{"compound": "lutetium orthotantalate", "space_group": "P21/c", "method": "HSE06@PBE", "calculated energy gap [eV]": 5.74}
{"compound": "chalcopyrite lithium indium ditelluride", "space_group": "I-42d", "method": "r²SCAN", "calculated energy gap [eV]": 1.91, "experiment": "band gap 1.5 eV (tetragonal, direct)"}
{"compound": "MoReS2Se2", "space_group": "P-6m2", "system": "+1% uniaxial strain along [1-100], other dimensions held", "method": "PBE+D3(BJ)", "calculated energy gap [eV]": 0.00}
{"compound": "InAl4N5", "space_group": "R3m", "method": "PBE", "calculated energy gap [eV]": 1.27, "experiment": "Al0.8In0.2N (alloy, P63mc): band gap 4.44 eV (film, in the basal plane, 300 K, spectroscopic ellipsometry)"}
{"compound": "WPdGe", "space_group": "P4/nmm", "method": "LDA", "calculated energy gap [eV]": 0.00}
{"compound": "Ti3GeO8", "space_group": "Cmmm", "system": "+2.4% biaxial strain in the (010) plane", "method": "GW (G0W0@PBE)", "calculated energy gap [eV]": 2.57}
{"compound": "KAlZr2O6", "space_group": "Amm2", "method": "HSE06@PBE", "calculated energy gap [eV]": 4.81}
{"compound": "dibismuth tritelluride", "space_group": "R-3m", "method": "LAK", "calculated energy gap [eV]": 0.58, "experiment": "band gap 0.13 eV (tetradymite-type, 300 K)"}
{"compound": "In4Ga2N3As3", "space_group": "Cm", "method": "revTPSS", "calculated energy gap [eV]": 0.00}
{"compound": "Ir2PtNiSi4", "space_group": "Pm", "system": "ε_biax = -3% in the (100) plane", "method": "PBEsol", "calculated energy gap [eV]": 0.00}
{"compound": "CoNiAl2", "space_group": "P21", "system": "-1% uniaxial deformation along [100]", "method": "r²SCAN", "calculated energy gap [eV]": 0.00}
{"compound": "BaAl2ZrO6", "space_group": "R32", "method": "LDA", "calculated energy gap [eV]": 3.09}
{"compound": "K2ClBr", "space_group": "R-3m", "system": "ε_biax = +2.25% in the (0001) plane", "method": "HSE06@PBE", "calculated energy gap [eV]": 5.82}
{"compound": "WSiAs", "space_group": "P4/nmm", "method": "LDA", "calculated energy gap [eV]": 0.00}
{"compound": "alpha-stannous sulfide", "method": "PBE0", "calculated energy gap [eV]": 2.22, "experiment": "band gap 1.08 eV (orthorhombic)"}
{"compound": "MnZnC2O6", "space_group": "R-3", "method": "PBEsol", "calculated energy gap [eV]": 2.06}